ordered InTe$_{0.5}$S$_{0.5}$(100) [Pmn2$_{1}$, orthorhombic], t$_{film}$ = 6.4 Å by DFT (PBEsol) → ionization energy 5.31 eV
Ir$_{4}$Pd$_{2}$ZnCuB$_{4}$ [P1, triclinic] by DFT-LDA (remark: doubtful: it includes the strain energy of another functional's geometry) → formation energy -0.23 eV/atom
NiCuAl(110) [F-43m, cubic], t$_{film}$ = 5.9 Å by DFT (PBE) → density of states within about 0.2 eV of the Fermi level 0.364 states/eV per atom
Zr$_{3}$CN$_{2}$ [P-3m1, trigonal] by PET-MAD-S 1.6 (machine-learned potential) → volume 12.5 Å³/atom
Cu3Ti-type Cu$_{3}$Sn by DFT (PBEsol) → density of states within about 0.2 eV of the Fermi level 0.266 states/eV per atom
ordered In$_{0.4}$Ga$_{0.4}$Al$_{0.2}$Sb [C2, monoclinic] by DFT (r2SCAN) → lattice constant a 6.300 Å, lattice constant b 31.68 Å, lattice constant c 4.453 Å
MgAl$_{2}$ [I4$_{1}$/amd, tetragonal], aluminum-site silicon, +1.5% (001) epitaxial strain, dopant fraction 1/16 by DFT (PBEsol) → substitution energy 0.03 eV
GaAlNAs(11-20) [P3m1, trigonal], t$_{film}$ = 5.4 Å by DFT (PBEsol) → ionization energy 5.09 eV
SrCaPt$_{2}$Cd [Imm2, orthorhombic] by DFT (PBEsol) → formation energy -0.72 eV/atom
ordered Si$_{0.75}$Sn$_{0.25}$ [P-4m2, tetragonal], neutral missing tin atom, in-plane strain: +1.6% biaxial, plane: (001), cell size: 32 atoms, μ_Si at the Si-rich limit by DFT (PBE) → formation energy 3.47 eV
NaReO4 [I41/a], (001) surface, 11.5 Å film by optB88-vdW (remark: doubtful: it includes the strain energy of another functional's geometry) → surface energy 0.36 J/m2
Al$_{3}$P$_{2}$As(11-20) [P3m1, trigonal], t$_{film}$ = 9.8 Å by r²SCAN+D3(BJ) → ionization energy 5.83 eV
ordered In$_{0.2}$Al$_{0.8}$P$_{0.5}$Sb$_{0.1}$As$_{0.4}$ [Cm, monoclinic] by DFT (r2SCAN) → volume 23.2 Å³/atom
Mg3BN3 [P63/mmc], Zn substituting for B, 1 in 8 by PET-OMat-S (machine-learned potential) → substitution energy 3.35 eV
rutile zinc fluoride [P4$_{2}$/mnm, tetragonal] by DFT (PBEsol) → highest zone-centre vibration of the computed cell 507.3 cm⁻¹
Ir2PtNiSi4 [Pm], Ga substituting for Si (site 4 of 4), 6.25% Ga by DFT (PBE) → density of states within about 0.4 eV of the Fermi level 0.260 states/eV per atom
Mg6SiSn2 [Immm], (001) surface, 14.0 Å film by DFT-LDA (remark: doubtful: it includes the strain energy of another functional's geometry) → surface energy 0.72 J/m2
Mo$_{4}$FeCoB$_{4}$ [P4/m, tetragonal] by DFT (PBEsol) → density of states within about 0.4 eV of the Fermi level 0.644 states/eV per atom, spin polarisation near the Fermi level -11.88 %, largest spin moment on one atom 1.823 μB
ordered Hf$_{0.25}$Zr$_{0.75}$O$_{2}$ [I-42m, tetragonal], zirconium-site niobium (site 1 of 2), sublattice concentration 1/6 by DFT (PBE) (remark: doubtful) → largest spin moment on one atom 0.454 μB
tantalum arsenide (TaAs) [I4$_{1}$md, tetragonal] by DFT (PBE) → lattice constant a 3.464 Å, lattice constant c 11.72 Å, density 12.08 g/cm³, mean distance to the nearest neighbour 2.621 Å, mean distance from As to its 6 nearest neighbours 2.629 Å; vs expt.: a = 3.431, c = 11.625 Å
Ge$_{2}$CO$_{2}$ [I-4m2, tetragonal] by PBE+D3(BJ) → elastic constant C33 41.38 GPa, elastic constant C44 33.00 GPa, Poisson's ratio (Hill average) 0.193
ZnGeN2 [R3m], (11-20) surface, 8.0 Å film by DFT (PBEsol) → electron affinity 5.06 eV
Y2Ru3Co [R-3m], neutral Ru-on-Co antisite, 24-atom cell by DFT (PBEsol) → mean outward shift of the defect site's first shell of neighbours 0.043 Å, largest shift of a host atom 0.044 Å
rock-salt ZrN [Fm-3m] by rev-vdW-DF2 → density of states within about 0.4 eV of the Fermi level 0.307 states/eV per atom